A two-dimensional crystal of BiAgCl<sub>4</sub> (with the lattice vectors of NaBiCl<sub>4</sub>) was studied in PET-OMat-S (machine-learned potential), where its minimum optical phonon frequency ω<sub>min</sub> at the Γ point (imaginary modes negative) equals 20.40 1/cm.
Within r2SCAN+rVV10, In2SeS (P-6m2) is found to have an average electron effective mass of 0.14 m₀.
Within PBE, Sn<sub>4</sub>Co<sub>8</sub>Dy<sub>3</sub> (P6<sub>3</sub>mc, hexagonal) is found to have an atomic volume of 17.0 Å³ per atom.
Within LDA, Cd<sub>2</sub>Y (P6/mmm, hexagonal) ((11-20)-plane biaxial strain: +4.5%) is found to have a density of states within about 0.2 eV of the Fermi energy of 0.812 states/eV per atom and a mean Fermi speed of 4.848 10⁵ m/s.
barium cadmium tantalate (P-3m1, trigonal) (+1.5% equibiaxial strain in (0001), other strain components zero) was studied in PBE (remark: doubtful), where its hole effective mass (harmonic mean over directions) equals 1.410 m₀.
Within LDA, ReTaSe<sub>4</sub> (P2/m, monoclinic) is found to have a density of states within about 0.2 eV of the Fermi energy of 0.333 states/eV per atom.
cubic Ba2CrReO6 (barium chromium rhenium oxide) (Fm-3m) was studied in SevenNet-l3i5 (machine-learned potential), where its elastic constant C<sub>11</sub> equals 127.6 GPa, its elastic constant C<sub>12</sub> equals 143.4 GPa and its elastic constant C<sub>44</sub> equals 74.57 GPa.
Within LDA, a sheet of Zn3CdBr8 is found to have an IP of 7.24 eV.
Within PBEsol, AlGaAsSb (P3m1, trigonal) is found to have an atomic volume of 25.7 Å³ per atom.
Within PBE0@PBE, plumbous bromide (P-3m1, trigonal) is found to have a calculated E<sub>gap</sub> of 3.97 eV. Experimentally, PbBr2 (Pnma) has an optical gap of 3.93 eV (8 K, two-photon excitation spectroscopy).
rhenium nitride tetrachloride (I4, tetragonal) (+1.6% [001] uniaxial strain) was studied in r2SCAN+rVV10, where its ΔE vs. the undeformed cell equals 0.837 meV per atom and its uniaxial normal stress (compression negative) equals 0.785 GPa.
Within PBE, Ba6SiN2Te (P-6m2) is found to have a calculated E<sub>g</sub>^dir of 0.445 eV.